Computed values

| crystal | space group | system | functional | remark | result | expt. |
|---|---|---|---|---|---|---|
| Mo3 Te3 Tl1(10-10) slab | P63/m, No. 176 | 8.2 Å film | DFT (PBEsol) | - | specific surface energy 0.1 J m⁻² | - |
| In2PN | P-4m2 | - | hybrid DFT (HSE06) | - | calculated E_gap 0.0 eV | - |
| As1 K1 Sn1 | P63mc, No. 186 | - | DFT (PBEsol) | - | atomic volume 31 A^3/atom | volume = 31.21 Å³/atom (diffraction) |
| gallium(III) antimonide | P4/mmm, No. 123 | - | DFT (PBEsol) | doubtful: it includes the strain energy of another functional's geometry | ΔEf 0.0 eV atom⁻¹ | GaSb (F-43m): formation enthalpy = -41.9 kJ/mol |
| Sr2PbAl3Ge3H3 | R3 | - | DFT (PBEsol) | doubtful: the gap is so narrow that the bands may be inverted | directional harmonic mean hole mass ⟨1/mh*⟩⁻¹ 0.406 m_0 | - |
| B6AsP2Sb3 | P31m | - | rSCAN | - | atomic volume 15 A^3/atom | - |
| 1T-titanium(IV) selenide | P-3m1, No. 164 | - | vdW-DF-cx | - | density of states N(E) averaged over approximately EF ± 0.4 eV 0.305 states/eV per atom | - |
| Li3 P1 S1 Se3 | Cm, No. 8 | - | DFT (r2SCAN) | - | low-frequency dielectric constant 7 | - |
| low quartz (silicon(IV) oxide) | - | (0001) surface, 9.2 Å film | DFT (PBEsol) | doubtful: it includes the strain energy of another functional's geometry | specific surface energy 2.3 J m⁻² | SiO2 (quartz, P3121): mean surface energy = 0.78 J/m² (powder) |
| rock-salt yttrium monoantimonide(110) slab | - | 6.5 Å film | DFT (PBEsol) | - | density of states N(E) averaged over approximately EF ± 0.2 eV 0.452 states/eV per atom | - |
| Bi1 Sb1 Se1 Te2 | R3m, No. 160 | - | PBE+D3 | - | ΔEf -0.2 eV atom⁻¹ | - |
| rock-salt ThN | Fm-3m | (001) surface, 7.7 Å film | DFT (PBEsol) | - | density of states N(E) averaged over approximately EF ± 0.2 eV 0.370 states/eV per atom | - |
| molybdic anhydride | P4/nmm, No. 129 | - | DFT (PBE) | - | ΔEf -2.0 eV atom⁻¹ | MoO3 (orthorhombic MoO3 type, Pnma): formation enthalpy = -180.3 kcal/mol (298 K) |
| cadmium monosulfide | I-4m2, No. 119 | Mn-for-Cd substitution, under +2% of biaxial strain in the (001) plane, 25% Mn | WC | - | total magnetic moment per cell 5 μ_B; maximum local spin moment 4.264 μ_B | - |
| Bi2 Co1 Se4 | R-3m, No. 166 | - | rev-vdW-DF2 | - | lattice parameter along the a axis 3.942 Å; length of lattice vector c 37.84 Å; mass density 7.758 g cm⁻³; mean distance to the closest neighbouring atom 2.706 Å; mean layer spacing 12.61 Å | - |
| 1T-titanium disulphide | - | Bi-for-Ti substitution, 1 in 9 | r2SCAN+D3(BJ) | - | substitution energy 5.0 eV | - |
| ordered W0.2Mo0.8 | Fmmm, No. 69 | - | PET-MAD-S 1.6 (machine-learned potential) | - | ΔEf 0.0 eV atom⁻¹ | - |
| lithium tetrachlorogallate | C2/m, No. 12 | atomically thin sheet, 3 layers | PBE+D3(BJ) | - | ionisation energy 7.8 eV | - |
| Ge3 Si2 Sn1(010) slab | Imm2, No. 44 | 18.4 Å film, hydrogen-capped | SevenNet-0 (machine-learned potential) | - | E_surf with the bulk solid and H2 molecules as reference states 0.063 J m⁻² | - |
| matlockite (PbFCl) | P4/nmm, No. 129 | (100) surface, 6.1 Å film | DFT-LDA | - | calculated E_gap 3.1 eV | bulk PbFCl (P4/nmm): band gap = 5.2 eV (single crystal, reflection spectroscopy) |
| Ge3 Ti5 | P63/mcm, No. 193 | neutral native Ge interstitial, 32-atom cell | DFT (PBEsol) | - | density of states N(E) averaged over approximately EF ± 0.4 eV 0.674 states/eV per atom | - |
| strontium zirconium trioxide | Imma, No. 74 | Hf-for-Zr substitution, 1 in 6 | PET-OMat-S+D3(BJ) (machine-learned potential) | - | substitution energy -0.5 eV | - |
| cadmium dichloride | - | neutral Cd vacancy in a sheet, under +0.8% of biaxial strain in its plane, 36-atom cell | DFT (PBEsol) | - | height difference Δz between the highest and lowest atoms 2.929 Å; average outward relaxation of the first-neighbor shell around the defect 0.152 Å; maximum displacement of a host atom from its unrelaxed position 0.159 Å | - |
| zinc-blende gallium monophosphide(110) slab | F-43m, No. 216 | 11.6 Å film | MACE-MPA-0 (machine-learned potential) | - | specific surface energy 0.7 J m⁻² | surface energy = 0.94 J/m² ((110) face, fracture energy, fracture experiments) |
| orthorhombic silver indium disulfide | - | - | DFT (PBEsol) | - | atomic volume 24 A^3/atom | volume = 24.22 Å³/atom (diffraction) |
| ordered AlAs0.5P0.5(010) slab | Pmc21, No. 26 | 6.8 Å film | HSE06@PBE | - | electron affinity (EA) 3.6 eV | - |
| Co1 Ir2 Ni5 Si8 | Pm, No. 6 | - | LAK | - | density of states N(E) averaged over approximately EF ± 0.4 eV 0.268 states/eV per atom | - |
| AuCu5Sn6 | P-3m1 | - | PET-MAD-S 1.6 (machine-learned potential) | - | ΔEf 0.0 eV atom⁻¹ | - |
| ordered Ba0.5Sr0.5TaO3 | P4/mmm, No. 123 | neutral Ta vacancy, 30-atom cell | DFT-LDA | - | density of states N(E) averaged over approximately EF ± 0.4 eV 0.107 states/eV per atom | - |
| molybdenum diboride(10-10) slab | P63/mmc, No. 194 | 10.1 Å film | DFT-LDA | - | density of states N(E) averaged over approximately EF ± 0.2 eV 0.299 states/eV per atom | - |
| Ag1 Al1 Co1(11-20) slab | P3m1, No. 156 | 5.6 Å film | DFT (PBEsol) | doubtful: it includes the strain energy of another functional's geometry | specific surface energy 1.6 J m⁻² | - |
| ordered CuIn0.5Ga0.5O2 | P-3m1, No. 164 | - | revPBE+D3(BJ)+U | - | atomic volume 12 A^3/atom | - |